Calculated properties

According to PBEsol, Ni3CuN in Pm-3m (remark: without LO-TO splitting) has an ω_max(Γ) of 586 1/cm.

According to r2SCAN+D3(BJ), 2H-tungsten diselenide in P6_3/mmc (at 1.5 GPa) (remark: without LO-TO splitting) has an ω_max(Γ) of 314 1/cm. Measurements on WSe2 (P63/mmc) at ambient pressure find a highest zone-centre phonon of 310 cm⁻¹ (resonant Raman scattering).

At the LDA level, YScAl4 in F-43m (remark: without LO-TO splitting) shows an ω_max(Γ) of 437 1/cm.

At the PET-OMat-S (machine-learned potential) level, ordered SrZn0.5Cd1.5GeSi in C2 (remark: without LO-TO splitting) shows an ω_max(Γ) of 325 1/cm.

At the LDA level, MgPb3Se3Te in R3m (remark: without LO-TO splitting) shows an ω_max(Γ) of 294 1/cm.

According to r2SCAN, KYS2 in R-3m (+2% biaxial strain in the (11-20) plane, other dimensions held) (remark: without LO-TO splitting) has an ω_max(Γ) of 265 1/cm.

According to r2SCAN+D3(BJ), GeSbSe3 in R-3 (+1% uniaxial strain along [1-100]) (remark: without LO-TO splitting) has an ω_max(Γ) of 322 1/cm.

At the HISS level, ordered Mg0.25Cd0.75S in R3m (-4.5% biaxial strain in the (10-10) plane, other dimensions held) (remark: without LO-TO splitting) shows an ω_max(Γ) of 420 1/cm.

At the r2SCAN level, AgCuZnSnTe4 in I-4 (remark: without LO-TO splitting) shows an ω_max(Γ) of 187 1/cm.

According to HSE06, MnCo in Pm-3m (+1.2% biaxial strain in the (110) plane) (remark: doubtful; without LO-TO splitting) has an ω_max(Γ) of 269 1/cm.

At the PBEsol level, ordered CdPbSe0.5S1.5 in C2 (on the lattice of Cd2Hg2SeS3) (remark: without LO-TO splitting) shows an ω_max(Γ) of 336 1/cm.

According to MACE-MPA-0+D3(BJ) (machine-learned potential), Li4AuI2Cl in P2/m (remark: without LO-TO splitting) has an ω_max(Γ) of 373 1/cm.

According to r2SCAN, Cs2Bi2O5 in P1 (-0.75% uniaxial strain along [100]) (remark: doubtful: this method may have relaxed the cell to another structure than the given one; without LO-TO splitting) has an ω_max(Γ) of 610 1/cm.

According to SevenNet-l3i5 (machine-learned potential), RbK2OCl in P4/mbm (remark: without LO-TO splitting) has an ω_max(Γ) of 288 1/cm.

According to PBEsol, MgTaRh2 in P4/mmm (remark: without LO-TO splitting) has an ω_max(Γ) of 290 1/cm.

According to PBEsol, Sr2Ca2Zn2P2BiSb in Cm (remark: without LO-TO splitting) has an ω_max(Γ) of 278 1/cm.